Calculations on BaTiP<sub>2</sub> (space group R-3m) with PET-OMat-S (machine-learned potential) yield a C<sub>44</sub> of 54.57 GPa, a Voigt-Reuss-Hill Poisson ratio ν<sub>VRH</sub> of 0.264, a longitudinal wave speed c<sub>L</sub> in a polycrystal of 5.212 km s⁻¹, a transverse sound velocity v<sub>t</sub> of the polycrystalline aggregate of 2.950 km s⁻¹ and an elastic-constant Debye temperature T<sub>D</sub> of 343.5 K.
Calculations on CoNiSi<sub>2</sub> (space group P2<sub>1</sub>) (under biaxial strain of +3.6% in the (010) plane) with r²SCAN yield a V/N of 11.2 Å3/atom.
With MEAM (force field), we obtain for Fe3Pd5 (space group P4/mmm) (remark: without LO-TO splitting) a maximum zone-center phonon frequency (no LO-TO splitting) of 186 cm^-1.
With r2SCAN-L, we obtain for Au<sub>2</sub>Pb<sub>5</sub> (space group R-3m) (at p = 1 GPa) a DOS within ~0.2 eV of E<sub>F</sub> of 0.532 states/eV per atom.
Calculations on Y<sub>2</sub>TaNbO<sub>8</sub> (space group P2) with r²SCAN yield a median photon energy hν for optical transitions of 8.959 eV.
Experimentally, MnPd5P (P4/mmm) has a = 3.899, c = 6.867 Å (tetragonal anti-CeCoIn5 type, 300 K, single-crystal XRD). With GGA-PBEsol, we obtain for MnPd5P (space group P4/mmm) a crystal density of 10.12 g/cm3, a ⟨d<sub>NN</sub>⟩ of 2.494 angstrom, a lattice parameter along the a axis of 3.878 angstrom, a lattice parameter c of 6.745 angstrom and a mean radius of the first coordination shell around the palladium site of 2.611 angstrom.
With r²SCAN, we obtain for Sr<sub>4</sub>TaNbN<sub>2</sub>O<sub>6</sub> (space group Amm2) a computed direct band gap of 1.263 eV.
Calculations on FeGe2 (space group I4/mcm) (+0.75% uniaxial strain along [001]) with r²SCAN yield a total magnetic moment per atom of 0.57 μB per atom.
Calculations on Ti<sub>6</sub>RhCu (space group Pmmm) with r²SCAN yield a V/N of 15.8 Å3/atom.
With GGA-PBEsol, we obtain for AlRhCu<sub>2</sub>Ni<sub>2</sub> (space group Imm2) a lowest zone-center optical phonon frequency (negative if imaginary) of -33.20 cm^-1.
Calculations on BaBF<sub>5</sub> (space group Pmn2<sub>1</sub>) with GGA-PBEsol yield an electron band mass of 0.57 m0.
With PET-OMat-S (machine-learned potential), we obtain for Sn<sub>8</sub>GeSi<sub>7</sub> (space group P-4) a lowest zone-center optical phonon frequency (negative if imaginary) of 43.71 cm^-1.